First-principles data

Task: estimate the r2SCAN+rVV10 result for CsLiUTe3 (Cmcm).
Answer: nearest-neighbour bond length d(Li–Te) 2.74 Å, nearest-neighbour bond length d(U–Te) 3.07 Å and nearest-neighbour bond length d(Cs–Te) 3.81 Å

Task: estimate the DFT-r2SCAN result for Ag<sub>2</sub>InGa<sub>6</sub> (C2/m).
Answer: intraband plasma frequency 6.69 eV, v<sub>F</sub>,rms 10.1 ×10⁵ m/s, bulk resistivity × electron mean free path 11.7 ×10⁻¹⁶ Ω m², ω<sub>p</sub>,min 5.91 eV, max. plasma freq. 7.18 eV and product of bulk resistivity and mean free path (ρ<sub>0λ</sub>) along the optimal axis 10.4 ×10⁻¹⁶ Ω m²

Task: estimate the DFT-r2SCAN result for CoMn2RuN4 (P1).
Answer: intraband plasma frequency 1.83 eV, v<sub>F</sub>,rms 1.77 ×10⁵ m/s, bulk resistivity × electron mean free path 28.0 ×10⁻¹⁶ Ω m², ω<sub>p</sub>,min 1.37 eV, max. plasma freq. 2.16 eV and product of bulk resistivity and mean free path (ρ<sub>0λ</sub>) along the optimal axis 20.9 ×10⁻¹⁶ Ω m²

Q: What does DFT-r2SCAN give for Na<sub>3</sub>UV<sub>2</sub>S<sub>6</sub> (C2/m)?
A: The 300 K effective density of valence-band states N<sub>V</sub> is 2.4e+20 cm^-3, the valence-band separation E<sub>v1</sub> − E<sub>v2</sub> within the VBM spin channel is 0.12 eV and the absolute energy difference between the majority- and minority-spin VBMs is 1.66 eV.

Task: estimate the r2SCAN shifted to the HSE06 gap result for dysprosium(III) oxide (R-3c).
Answer: long-wavelength refractive index 1.93, electronic dielectric constant 3.71, refractive index at a wavelength of 589 nm 1.96, birefringence in the long-wavelength limit 0.048, double refraction for 589 nm light 0.051 and Abbe number (ν<sub>d</sub>) 44
In the lab, Dy2O3 (Ia-3) shows a refractive index of 1.9757 (single crystal, at 589.3 nm, small-prism refractometry). In the lab, Dy2O3 (phase not stated) shows an electronic permittivity of 3.42 (optical-region permittivity, evaporated thin film, amorphous or polycrystalline).

Task: estimate the r2SCAN+rVV10 result for Tl<sub>3</sub>Ce<sub>2</sub>ScS<sub>6</sub> (C2/m).
Answer: m<sub>e</sub>* (5° from [101]) 2.2 m0, electron effective mass m<sub>e</sub>* along the b direction 4.4 m0 and m<sub>e</sub>* (11° from [10−1]) 5.3 m0

Q: What does DFT-r2SCAN give for Sc<sub>2</sub>Mg<sub>3</sub>Ni<sub>2</sub> (Cmmm)?
A: The absorption cross section per particle volume (C<sub>abs</sub>/V) for a small sphere immersed in water, 400 to 700 nm is 16 μm²/μm³ and the absorption cross section per particle volume (C<sub>abs</sub>/V) for a small sphere immersed in water, 700 to 1350 nm is 4.3 μm²/μm³.

Task: estimate the DFT-r2SCAN result for the Mössbauer signal from 121Sb nuclei in Pd<sub>2</sub>BiSb (P-6m2).
Answer: isomer shift (IS) at the Sb site relative to InSb -0.96 mm/s, eQV_zz(Sb) -0.98 mm/s, electric field gradient V<sub>zz</sub> at Sb 2.23 ×10²¹ V/m² and (V<sub>xx</sub> − V<sub>yy</sub>)/V<sub>zz</sub> at the Sb site 0.00

Q: What does r2SCAN+rVV10 shifted to the HSE06 gap give for C<sub>14</sub>H<sub>22</sub>Cl<sub>4</sub>N<sub>4</sub> (P-1)?
A: The n (λ = 589 nm, E at 48° to c) is 1.59, the refractive index for 589 nm light polarised at an angle of 47° to the b-axis is 1.81 and the n (λ = 589 nm, E at 43° to c) is 1.83.

Q: What does r2SCAN+U give for Sr3Ni2CmO8 (Amm2)?
A: The nearest-neighbour bond length d(Ni–O) is 1.90 Å, the shortest Cm–O bond length is 2.39 Å and the nearest-neighbour bond length d(Sr–O) is 2.44 Å.

Q: What does DFT-HSE06 give for Na2GdTbO4 (I-4m2) (remark: 4f levels left out)?
A: The calculated smallest direct gap is 5.53 eV.

Task: estimate the DFT-r2SCAN result for CaPtSi<sub>2</sub> (Cmcm).
Answer: absorption cross section per particle volume (C<sub>abs</sub>/V) for a small sphere immersed in water, 400 to 700 nm 16 μm²/μm³ and absorption cross section per particle volume (C<sub>abs</sub>/V) for a small sphere immersed in water, 700 to 1350 nm 7.3 μm²/μm³